Computed values

In2Ag2GeS6 (space group Cc) / RPBE / computed band gap 0.99 eV; vs measured: band gap = 2.3 eV (monoclinic)
CoIrSi2 (space group Pmn21), using the IrPtSi2 cell parameters / DFT-r2SCAN / computed band gap 0.00 eV
ilmenite-type MgGeO3 (space group R-3) / GLLB-SC / computed band gap 6.72 eV; vs measured: MgGeO3 (Pbca): optical gap = 5.68 eV (polycrystal, 295 K, diffuse reflectance)
W2AlLiO8 (space group P2), under biaxial strain of -2.25% in the (100) plane / mBJ / computed band gap 4.10 eV
rocksalt MgO, uniaxial [111] strain of -1.6% / PBE+D3(BJ) / computed band gap 5.14 eV; vs measured: unstrained MgO (rock salt, Fm-3m): band gap = 7.7 eV
ilmenite-type LiAsO3, under biaxial strain of +0.8% in the (0001) plane / HSE06@PBE / computed band gap 5.25 eV
CdZnAl4O8 (space group F-43m), at 20 GPa / DFT-PBEsol / computed band gap 3.70 eV
CsBiF6 (space group R-3) / GW (G₀W₀@PBE) / computed band gap 6.48 eV
Ni4CoSi10 (space group R-3m), uniaxial [0001] strain of -0.75% / DFT-r2SCAN / computed band gap 0.00 eV
Al2Pt (space group I4/mmm), under biaxial strain of -1% in the (001) plane / PW91 / computed band gap 0.00 eV; vs measured: unstrained Al2Pt (Fm-3m): band gap = 0 eV (a metal, no gap)
ordered MgSi0.5Ge0.5N2 (space group Pc), under biaxial strain of +1.5% in the (010) plane / HSE06@PBE / computed band gap 4.67 eV
K2SbNbO6 (space group P4/mmm) / HSE06@PBE / computed band gap 2.20 eV